Calculated properties

molybdenum selenide Mo3Se4 (R-3m, no. 166), 2D form, 2 layers thick by PBE+D3(BJ) → D(E) averaged from about 0.2 eV below to about 0.2 eV above E_F 0.591 states/eV per atom
ordered Mg0.5Zn0.5O (P3m1, no. 156), N substitutional on O (next to 3 Mg and 1 Zn), 1 in every 16 substituted by PBEsol0 → computed widest gap in the density of states around E_F 2.045 eV, computed energy separation between the highest filled and lowest empty states 0.000 eV, total spin moment per cell 1 μB, maximum atom-resolved spin moment 0.566 μB [measured: Mg0.5Zn0.5O (alloy, P63mc): band gap = 4.5 eV (film)]
intermetallic Co3Fe2Ni (Pmm2, no. 25) by PBEsol → unit cell dimension a 2.466 Å, cell parameter along the b axis 3.484 Å, cell length c 7.466 Å, mass density 8.989 g/cm^3, avg. NN distance r_NN 2.460 Å, minimum atomic pair distance r_min 2.454 Å
ThCr2Si2-type BaCo2As2 (I4/mmm, no. 139) by PBE → D(E) averaged from about 0.2 eV below to about 0.2 eV above E_F 0.717 states/eV per atom, spin polarization near E_F 28.27 %, maximum atom-resolved spin moment 0.493 μB
BiSbSeTe2 (R3m, no. 160), 2D form, 1L nanosheet by HSE06 (remark: doubtful) → E_vac − E_CBM 4.62 eV
2H-MoS2 (P63/mmc), Fe substituting for Mo, 1 in 8 by PBE+D3(BJ) → substitution energy E_sub 2.84 eV
L10 CoNi (P4/mmm, no. 123), (110) surface plane, 8.6 Å thin film by PBEsol → avg. NN distance r_NN 2.395 Å, z_max − z_min of the slab's atomic positions 6.804 Å, minimum atomic pair distance r_min 2.376 Å
calcium lanthanum aluminum oxide CaLaAlO4 (I4mm, no. 107) by MACE-MPA-0 (machine-learned potential) → mean atomic volume 12.3 Å3/atom
antifluorite lithium telluride (Fm-3m, no. 225), As substitutional on Te, x_As = 25% by r2SCAN (remark: doubtful: the moment doesn't fit the electron count, so bands are partly filled on this k-mesh) → total spin moment per cell 0.531 μB, maximum atom-resolved spin moment 0.146 μB
SnBiSbSe4 (R3m, no. 160), neutral antisite Sn on the Bi sublattice, 28-atom host supercell, chemical potentials taken from the elemental phases by r2SCAN (remark: doubtful: it includes the strain energy of another functional's geometry) → defect formation enthalpy ΔH_f 0.19 eV
cesium hexafluorogermanate (Cs2GeF6) (Fm-3m, no. 225), (110) surface plane, 9.7 Å thin film by PET-MAD-S 1.6 (machine-learned potential) → surface energy σ 0.19 J/m2
AlIn2Ga9Se3S9 (P31m) by PBE+D3(BJ) → mass density 4.193 g/cm^3, avg. NN distance r_NN 2.391 Å, unit cell dimension a 6.383 Å, cell length c 15.82 Å, mean In–neighbor distance (4 nearest neighbors) 2.540 Å, mean Al–neighbor distance (4 nearest neighbors) 2.344 Å